| Formula | Space group | System | Method | Remark | Result | measured |
|---|---|---|---|---|---|---|
| LaFeTe3 | Pm-3m | - | LDA | - | magnetic moment 0.40 Bohr magnetons per atom | - |
| dhcp Pd | - | - | PBEsol | - | lowest optical-branch frequency at the BZ center (negative for an imaginary mode) 56.38 cm^-1 | - |
| Ti6CN5 | #12 | +0.75% (100) biaxial strain | r²SCAN | - | volume per atom 9.7 Å³/atom | - |
| CrOF | - | nanosheet | PBEsol | - | avg. NN distance rNN 1.946 Å; geometric thickness (center to center of the outermost atoms) 4.193 Å; cell length a 2.968 Å; unit cell dimension b 3.857 Å; avg. NN distance at the F site (2 neighbors) 1.934 Å | - |
| MoReS4 | P-6m2 | at 1 GPa | PBE+D3(BJ) | - | volume per atom 16.6 Å³/atom | - |
| rock-salt InN | #225 | +1.5% (001) biaxial strain | PBE | doubtful | N(E) within ~0.2 eV of EF 0.023 states/eV per atom | - |
| WReS2Se2 | #187 | P = 6 GPa | optB88-vdW | - | electron spin polarization in an energy window around EF -11.18 %; largest atomic spin magnetic moment 0.396 μ_B | - |
| FeGa3 | #136 | with the lattice vectors of OsGa3 | vdW-DF-cx | - | theoretical lowest direct band-gap energy E_dir 0.686 eV | - |
| Mn2CoNiSb2 | #160 | -0.8% (11-20) biaxial strain | PBE | - | largest atomic spin magnetic moment 3.478 μ_B; energy relative to the unstrained structure 1.386 meV/atom; avg. in-plane stress (+ = tension) -1.617 GPa | - |
| Mg3ZnSeTe3 | #160 | - | PET-MAD-S 1.6 (machine-learned potential) | without LO-TO splitting | top zone-centre optical mode 305 cm^-1 | - |
| Si2CGe | #31 | - | revPBE+D3(BJ)+SOC | - | theoretical Eg 0.00 eV | - |
| NbBi | I41md | -1.6% biaxial strain in the (001) plane | PET-MAD-S 1.6 (machine-learned potential) | - | energy relative to the unstrained structure 8.588 meV/atom; avg. in-plane stress (+ = tension) -3.674 GPa | - |
| ZnO | - | nanosheet, ε_biax = +3% in plane | LDA (VWN) | - | theoretical Eg 0.65 eV | - |
| SnPt3Se8 | C2/m | +1% biaxial strain in the (100) plane | PBE+D3(BJ) | - | cell length a 20.97 Å; unit cell dimension b 3.838 Å; lattice constant c 6.641 Å; theoretical density 8.740 g/cm^3; avg. NN distance rNN 2.555 Å; distance from selenium to the closest atom in its first coordination shell 2.535 Å | - |
| CdZnSeTe | #25 | +2% (001) biaxial strain, out-of-plane dimension fixed | LDA | - | avg. NN distance rNN 2.562 Å; distance from selenium to the closest atom in its first coordination shell 2.499 Å; longest Se–X distance (X = first-shell neighbor) 2.639 Å | - |
| Ga4As3Bi | #25 | +0.75% (001) biaxial strain | PBE+D3(BJ) | - | theoretical Eg 0.00 eV | - |
| ZrSiO4 | #5 | - | PBE+U | - | volume per atom 22.5 Å³/atom | ZrSiO4 (I41/amd): volume 10.91 Å³/atom (diffraction) |
| InAlPAs | #156 | - | GW (G₀W₀@PBE) | - | theoretical Eg 1.34 eV | - |
| WMoS4 | #187 | ε = +3.6% along [0001], all other strain components zero | PBE+D3(BJ) | - | theoretical lowest direct band-gap energy E_dir 1.558 eV | unstrained Mo0.5W0.5S2 (alloy, 2H, P63/mmc): smallest direct gap 1.94 eV (80 K, reflectance spectroscopy) |
| Ga3As2Bi | #119 | - | PET-OMAD-S (machine-learned potential) | - | elastic modulus C44 37.39 GPa; Hill-averaged Poisson ratio 0.277; polycrystalline longitudinal sound velocity 3.879 km s⁻¹; polycrystalline shear wave velocity 2.156 km s⁻¹; elastic-constant Debye temperature TD 243.0 K | - |
| Sn2SSe | P4/mmm | -1.6% uniaxial strain along [100] | PBE | - | lowest optical-branch frequency at the BZ center (negative for an imaginary mode) -95.39 cm^-1 | - |
| 2H-BaMnO3 | #194 | - | PBEsol | - | magnetic moment 0.60 Bohr magnetons per atom | - |
| AgCdC12 | P6/mmm | - | PET-OMAD-S (machine-learned potential) | - | formation enthalpy 0.22 eV/atom | - |
| B2NP | #156 | - | PBEsol | - | elastic modulus C44 167.7 GPa | - |